Simulation summary

## hexagonal SrAg2Sn3 (No. 191), in the unit cell of SrAg2Al3
r²SCAN results
calculated band-gap energy: 0.00 eV

## trigonal Pb3SeTe2 (No. 164)
r²SCAN results
enthalpy of formation: -0.56 eV/atom

## rhombohedral PdPbF6 (No. 166)
PET-MAD-S 1.6 (machine-learned potential) results
lowest zone-center optical phonon frequency (negative if imaginary): -88.37 cm⁻¹

## tetragonal Mn2GeSn (No. 123)
r²SCAN results
remark: not the ground state
calculated band-gap energy: 0.00 eV

## L12 TiPd3
EAM (force field) results
mean atomic volume: 15.7 Å³/atom
experiment: volume 13.94 Å³/atom (diffraction)

## tetragonal LaKF4 (No. 123), in the unit cell of LaAgF4
r²SCAN results
remark: doubtful
hole effective mass (harmonic mean over directions): 2.568 m0

## Cd2AlBiO6 (R3), on the lattice of Cd2GaBiO6
HSE results
mean nearest-neighbour (NN) spacing: 2.036 Å
average distance from the Al site to its 6 nearest neighbors: 1.975 Å

## orthorhombic SrPtO3 (No. 63)
LDA results
remark: doubtful: it includes the strain energy of another functional's geometry
enthalpy of formation: -1.89 eV/atom

## orthorhombic NbWO4 (No. 65)
LDA results
remark: doubtful: it includes the strain energy of another functional's geometry
enthalpy of formation: -2.59 eV/atom

## tetragonal GaAl4As5 (No. 119)
HSE results
mean atomic volume: 22.8 Å³/atom

## VSn4Se10 (P-3m1)
r2SCAN+D3(BJ) results
electronic density of states near the Fermi level (within about 0.4 eV): 0.203 states/eV per atom
near-E_F spin polarization: 66.59 %
largest local spin magnetic moment μ_spin: 1.639 μ_B

## tetragonal Ti2CrRh (No. 123)
GGA-PBEsol results
length of lattice vector a: 3.003 Å
c: 6.113 Å
D_calc: 7.549 g/cm3
mean nearest-neighbour (NN) spacing: 2.596 Å

## trigonal In2CAt2 (No. 164)
WC results
electronic density of states near the Fermi level (within about 0.2 eV): 0.360 states/eV per atom

## tetragonal TbCuAs2 (No. 129)
r²SCAN results
mean atomic volume: 18.7 Å³/atom
experiment: volume 18.83 Å³/atom (293 K, diffraction)

## monoclinic Ba2UAg2S5 (No. 12)
r²SCAN results
mean atomic volume: 25.7 Å³/atom

## La4BiTe3 (Cmmm)
r2SCAN+SOC results
electronic density of states near the Fermi level (within about 0.2 eV): 0.569 states/eV per atom